DFT results

tiemannite (mercuric selenide), biaxially strained by +2.4% in the (111) plane, cell otherwise fixed; PBEsol; wavenumber of the lowest-lying optical phonon at the Brillouin zone centre (negative if imaginary) 109.3 cm⁻¹
tungsten aluminum nitride (WAlN2) [P3m1], biaxially strained by +2.4% in the (0001) plane, cell otherwise fixed; PW91; mean density of states in a window of roughly ±0.2 eV centred on EF 0.715 states/eV per atom; ⟨vF⟩ 2.295 10⁵ m/s
cubic perovskite MgAgF3; PBEsol; Hill-averaged shear modulus GH 38.99 GPa; Hill-averaged Young's modulus 101.9 GPa; elastic stiffness c11 158.3 GPa; elastic stiffness c12 52.43 GPa; elastic stiffness c44 31.71 GPa
LaScTa2O8 [Cm], -1.5% uniaxial strain along [001]; PBEsol; volume per atom 13.2 Å^3/atom
lanthanum yttrium aluminum oxide (LaYAl2O6) [I-42m]; PBE; electron effective mass m* 0.65 m_0
tantalum ruthenium nitride (TaRuN2) [P-6m2]; PET-OMat-S (machine-learned potential) (remark: without LO-TO splitting); highest phonon wavenumber at q = 0 (without LO–TO splitting) 574 cm⁻¹
ordered W0.5Mo0.5Se2 [P-6m2], ε_biax = +4.5% in the (0001) plane; GFN1-xTB (tight binding); volume per atom 20.9 Å^3/atom
Mn3PtF8 [P-42m]; PET-OMat-S (machine-learned potential); volume per atom 12.7 Å^3/atom
Cd2TiSiO6 [Fm-3m]; r²SCAN (remark: doubtful: it includes the strain energy of another functional's geometry); E_form -2.26 eV/atom
ordered Sn0.5Ge1.5SiN4 [Pm], ε_biax = +3% in the (001) plane; MACE-MPA-0 (machine-learned potential); volume per atom 13.0 Å^3/atom
rock-salt lithium bromide; PBEsol; calculated lowest direct bandgap 4.981 eV [expt.: band gap = 7.6 eV]
SnCaHf2O6 [Amm2]; PBE; directional harmonic mean hole mass ⟨1/mh*⟩⁻¹ 1.756 m_0
Hf3V4Fe3Si6 [P-62m]; PBE; a-axis lattice constant 7.375 Å; c 4.914 Å
Zn2SeTe [R3m], +2% uniaxial strain along [0001]; r²SCAN; mean transverse strain ε_trans -0.496 %
HfPt2NiSi4 [Pm]; LAK; mean density of states in a window of roughly ±0.2 eV centred on EF 0.372 states/eV per atom
ordered Si0.25Ge0.75 [P3m1]; revPBE+D3(BJ); E_form 0.03 eV/atom
quartz-type germanium oxide; SevenNet-0 (machine-learned potential); elastic stiffness c44 32.28 GPa; Poisson's ratio (Voigt–Reuss–Hill average) 0.204; polycrystalline longitudinal sound velocity 4.140 km s⁻¹; S-wave velocity of the polycrystalline material 2.524 km s⁻¹; Debye temperature from elastic constants 341.8 K [expt.: C44 = 38.6 GPa (single crystal, Brillouin scattering), longitudinal speed of sound = 4.1 km/s (α-quartz, polycrystal), transverse speed of sound = 2.55 km/s (α-quartz, polycrystal); GeO2 (amorphous, vitreous): Poisson's ratio = 0.197 (298 K); GeO2 (tetragonal, P42/mnm): Debye temperature = 870 K]
calcium palladium germanide (CaPd2Ge2) [I4/mmm], ε_biax = +3% in the (001) plane; PBE; mean density of states in a window of roughly ±0.2 eV centred on EF 0.535 states/eV per atom; strain energy 7.231 meV per atom; mean in-plane stress (negative in compression) 2.066 GPa
scandium aluminum nitride (Sc2AlN3) [I4/mmm]; LDA; volume per atom 10.1 Å^3/atom
ordered AgI0.5Br0.5 [Imm2]; HSE06@PBE; calculated energy gap 1.69 eV
Sc-Ta-Fe compound ScTa2Fe [P4/mmm]; PBE; calculated energy gap 0.00 eV
Hg6S2Se3Te [P3m1], ε_biax = -2% in the (0001) plane; r²SCAN; a-axis lattice constant 4.268 Å; c 21.80 Å; ρ 7.881 g/cm3; mean nearest-neighbour distance 2.617 Å; distance from tellurium to the closest atom in its first coordination shell 2.779 Å; maximum distance from Te to its first-shell neighbors 2.815 Å
Ag2GeS3 [Cc]; PBE; mean distance between the silver site and the 4 closest atoms 2.566 Å
alpha-tungstic oxide [P4/nmm], ε_biax = -1% in the (001) plane; PBEsol; wavenumber of the lowest-lying optical phonon at the Brillouin zone centre (negative if imaginary) -104.7 cm⁻¹
Nb-Ni compound NbNi3 [Pm-3m], 7.5 GPa; PBEsol; volume per atom 11.6 Å^3/atom [expt.: NbNi3 (Pmmn) at ambient pressure: volume = 12.32 Å³/atom (diffraction)]
Ru-Cu-Al compound RuCu3Al8 [C222], biaxially strained by +2% in the (010) plane, cell otherwise fixed; PBE; mean density of states in a window of roughly ±0.4 eV centred on EF 0.413 states/eV per atom
Si5Ge7 [Cm], 2 GPa; PBEsol; a-axis lattice constant 14.53 Å; length of lattice vector b 3.898 Å; c 9.326 Å; ρ 4.244 g/cm3; mean nearest-neighbour distance 2.380 Å; distance from silicon to the closest atom in its first coordination shell 2.359 Å
WPbO4 [Pnna]; MACE-MPA-0 (machine-learned potential); bulk modulus B 58 GPa [expt.: WPbO4 (scheelite type, I41/a): bulk modulus = 64 GPa (298 K, K' fixed at 4)]
Hf-Zr-Sn compound Hf3Zr4Sn [Pmm2]; LDA (remark: doubtful: it includes the strain energy of another functional's geometry); E_form -0.10 eV/atom
HfTi3O8 [Pm], +2% biaxial strain in the (001) plane; GFN1-xTB (tight binding) (remark: doubtful: it relaxed to a cell whose proportions differ from the given one's by over 8%); volume per atom 15.9 Å^3/atom
Ge4SeSTe2 [P2/m]; r²SCAN (remark: doubtful: the gap is so narrow that the bands may be crossed or inverted); calculated lowest direct bandgap 0.062 eV
CrNbS4 [Cmmm]; PBE; mean density of states in a window of roughly ±0.2 eV centred on EF 0.473 states/eV per atom; spin polarization P close to the Fermi level 31.97 %